DFT results

* Sn₆Ti₆Zr (P6/mmm): r²SCAN shear modulus of elasticity 65.5 GPa, Young's modulus of elasticity 161 GPa, Poisson's ratio 0.23, D_calc 6.82 g cm⁻³, K 98.8 GPa, universal anisotropy 0.01
* AlF3 (P4/nmm): r²SCAN shear modulus of elasticity 77.7 GPa, Young's modulus of elasticity 191 GPa, Poisson's ratio 0.23, D_calc 2.98 g cm⁻³, K 118 GPa, universal anisotropy 0.02 [measured: AlF3 (R-3c): bulk modulus 53.06 GPa (powder, 295 K, diamond-anvil X-ray diffraction); AlF3 (trigonal, R-3c): density 3.1 g/cm³]
* MoFe2GaN (P4/mmm): r²SCAN shear modulus of elasticity 110 GPa, Young's modulus of elasticity 281 GPa, Poisson's ratio 0.28, D_calc 8.16 g cm⁻³, K 212 GPa, universal anisotropy 0.48
* IrKO₃ (Pn-3): r²SCAN shear modulus of elasticity 48.0 GPa, Young's modulus of elasticity 125 GPa, Poisson's ratio 0.30, D_calc 6.58 g cm⁻³, K 103 GPa, universal anisotropy 0.23 [measured: density 6.5 g/cm³ (KSbO3 type)]
* Hf4Ru3Cu (Pmmm): r²SCAN shear modulus of elasticity 75.2 GPa, Young's modulus of elasticity 199 GPa, Poisson's ratio 0.32, D_calc 13.3 g cm⁻³, K 188 GPa, universal anisotropy 0.49
* manganese phosphorus trisulfide (P-31m): r²SCAN+rVV10 shear modulus of elasticity 17.5 GPa, Young's modulus of elasticity 44.1 GPa, Poisson's ratio 0.26, D_calc 2.95 g cm⁻³, K 24.3 GPa, universal anisotropy 6.5
* AlRu₄Ta₃ (P4/mmm): r²SCAN shear modulus of elasticity 110 GPa, Young's modulus of elasticity 287 GPa, Poisson's ratio 0.31, D_calc 13.3 g cm⁻³, K 252 GPa, universal anisotropy 0.10
* Pd₆La₂Ge (C2/m): r²SCAN shear modulus of elasticity 33.3 GPa, Young's modulus of elasticity 91.7 GPa, Poisson's ratio 0.37, D_calc 9.59 g cm⁻³, K 122 GPa, universal anisotropy 0.51
* SnIn₂Ir (Cmcm): r²SCAN shear modulus of elasticity 35.4 GPa, Young's modulus of elasticity 95.1 GPa, Poisson's ratio 0.34, D_calc 10.6 g cm⁻³, K 97.5 GPa, universal anisotropy 1.0
* SrPtCuGa5 (Imm2): r²SCAN shear modulus of elasticity 41.0 GPa, Young's modulus of elasticity 105 GPa, Poisson's ratio 0.28, D_calc 7.87 g cm⁻³, K 80.0 GPa, universal anisotropy 0.19
* SnPd₂Sr₅ (I4/mcm): r²SCAN shear modulus of elasticity 14.8 GPa, Young's modulus of elasticity 38.3 GPa, Poisson's ratio 0.30, D_calc 4.79 g cm⁻³, K 31.3 GPa, universal anisotropy 0.27
* AlAu₄Y₂Si₃ (P-4m2): r²SCAN shear modulus of elasticity 53.2 GPa, Young's modulus of elasticity 140 GPa, Poisson's ratio 0.31, D_calc 9.62 g cm⁻³, K 125 GPa, universal anisotropy 0.07
* Al₈Mn₄Nd (I4/mmm): r²SCAN shear modulus of elasticity 77.7 GPa, Young's modulus of elasticity 182 GPa, Poisson's ratio 0.17, D_calc 4.67 g cm⁻³, K 92.4 GPa, universal anisotropy 0.14
* Cu3TeS3F (R3m): r²SCAN shear modulus of elasticity 20.5 GPa, Young's modulus of elasticity 55.9 GPa, Poisson's ratio 0.36, D_calc 4.87 g cm⁻³, K 67.1 GPa, universal anisotropy 1.6
* AgMn2GeTe4 (I-42m): r²SCAN+rVV10 shear modulus of elasticity 10.6 GPa, Young's modulus of elasticity 29.2 GPa, Poisson's ratio 0.38, D_calc 5.32 g cm⁻³, K 42.0 GPa, universal anisotropy 0.47
* Au₂CuPtBa₆ (R3): r²SCAN shear modulus of elasticity 9.1 GPa, Young's modulus of elasticity 23.8 GPa, Poisson's ratio 0.31, D_calc 5.76 g cm⁻³, K 21.0 GPa, universal anisotropy 0.21
* holmium hexaboride (Pm-3m): r²SCAN shear modulus of elasticity 81.5 GPa, Young's modulus of elasticity 213 GPa, Poisson's ratio 0.31, D_calc 5.63 g cm⁻³, K 182 GPa, universal anisotropy 5.8 [measured: density 5.554 g/cm³ (X-ray density, nominal MB6, X-ray lattice constants)]
* Sc6CO3N2 (C2/m): r²SCAN shear modulus of elasticity 142 GPa, Young's modulus of elasticity 341 GPa, Poisson's ratio 0.20, D_calc 4.34 g cm⁻³, K 192 GPa, universal anisotropy 0.01
* LaCoAl (C2/m): r²SCAN shear modulus of elasticity 32.4 GPa, Young's modulus of elasticity 82.1 GPa, Poisson's ratio 0.27, D_calc 6.18 g cm⁻³, K 53.4 GPa, universal anisotropy 4.7
* InTi₄Ge₇ (I-4m2): r²SCAN shear modulus of elasticity 76.4 GPa, Young's modulus of elasticity 187 GPa, Poisson's ratio 0.23, D_calc 6.80 g cm⁻³, K 113 GPa, universal anisotropy 0.18
* Ga₂Ti₃O (P4₁32): r²SCAN shear modulus of elasticity 106 GPa, Young's modulus of elasticity 261 GPa, Poisson's ratio 0.23, D_calc 6.25 g cm⁻³, K 164 GPa, universal anisotropy 0.01
* Nb₄MgO₁₀ (P1): r²SCAN shear modulus of elasticity 79.6 GPa, Young's modulus of elasticity 205 GPa, Poisson's ratio 0.29, D_calc 5.21 g cm⁻³, K 159 GPa, universal anisotropy 0.31
* AgPt₆Fe (P4/mmm): r²SCAN shear modulus of elasticity 72.3 GPa, Young's modulus of elasticity 197 GPa, Poisson's ratio 0.36, D_calc 18.3 g cm⁻³, K 232 GPa, universal anisotropy 0.37
* GaIr₂LaCa (Imm2): r²SCAN shear modulus of elasticity 38.9 GPa, Young's modulus of elasticity 104 GPa, Poisson's ratio 0.33, D_calc 9.88 g cm⁻³, K 102 GPa, universal anisotropy 0.58